PBEsol gives hexagonal Ru6GeSi2 in No. 189 an elastic constant C33 of 397.3 GPa, an elastic constant C44 of 143.9 GPa, a Poisson's ratio (Hill average) of 0.336, a longitudinal speed of sound in a polycrystal of 6.262 km/s, a transverse speed of sound in a polycrystal of 3.111 km/s and an elastic Debye temperature of 436.3 K.

PBEsol gives hexagonal ScTeH in No. 187 a bulk modulus of 85 GPa.

LDA predicts that orthorhombic TiMoSi2 in No. 25 has a volume of 14 Å³/atom.

LDA predicts that tetragonal LaNiGa in No. 129 (remark: doubtful: it includes the strain energy of another functional's geometry) has an energy of formation of -0.5 eV/atom.

AM05 predicts that CaAuAlSi2 in I-4m2 has a density of states within about 0.2 eV of the Fermi level of 0.251 states/eV per atom.

PET-OMAD-S (machine-learned potential) predicts that orthorhombic ordered Hf0.25Zr0.75Pd2 in No. 71 has a volume of 17 Å³/atom.

MACE-MPA-0+D3(BJ) (machine-learned potential) predicts that rhombohedral AlTe in No. 160 has a volume of 31 Å³/atom.

r2SCAN predicts that orthorhombic ordered Al0.5In0.5P0.25As0.25Sb0.5 in No. 42 (+1% strain applied along the [100] axis) has a volume of 28 Å³/atom.

As measured, unstrained Ga2S3 (Cc) has a band gap of 3.4 eV. HSE06 predicts that orthorhombic Ga2S3 in No. 44 (biaxial ε_∥ = -0.5%, (001) plane) has a theoretical smallest direct gap of 2.781 eV.

r²SCAN+D3(BJ)-ATM predicts that FrScSe2 in R-3m (on the lattice of FrLuSe2) has a static permittivity of 17.

PET-OMat-S (machine-learned potential) predicts that orthorhombic Ga2Al2N3Sb in No. 35 (remark: without LO-TO splitting) has a top optical phonon of 523 cm-1.

r2SCAN gives cubic SrTiIrGa in No. 216 an elastic constant C44 of 0.87 GPa, a Poisson's ratio (Hill average) of 0.465, a longitudinal speed of sound in a polycrystal of 3.724 km/s, a transverse speed of sound in a polycrystal of 0.959 km/s and an elastic Debye temperature of 124.2 K.

Tersoff (force field) predicts that rhombohedral Ge3Si11 in No. 160 (+2.4% strain applied along the [1-100] axis) has a lowest optical phonon at the zone centre (negative if imaginary) of 54.00 cm⁻¹.

Measurements on V2AlC (P63/mmc) find a shear modulus of 116 GPa (polycrystal, ultrasonic speeds of sound) and a Young's modulus of 277 GPa (polycrystal, ultrasonic speeds of sound). PBEsol predicts that rhombohedral V2AlC in No. 166 has a density of states within about 0.2 eV of the Fermi level of 0.809 states/eV per atom, a mean Fermi velocity of 2.511 10⁵ m/s, a shear modulus (Hill average) of 74.63 GPa, a Young's modulus (Hill average) of 195.9 GPa, an elastic constant C11 of 343.4 GPa and an elastic constant C12 of 84.55 GPa.

r2SCAN predicts that tetragonal K2TeBr4I2 in No. 139 has a mean electron mass of 0.36 m_e.

r2SCAN predicts that WMoRu2 in Pmmm (on the lattice of WMoPt2) has a mean distance to the nearest neighbour of 2.713 Å and a mean distance from the Ru site to its 12 nearest neighbours of 2.787 Å.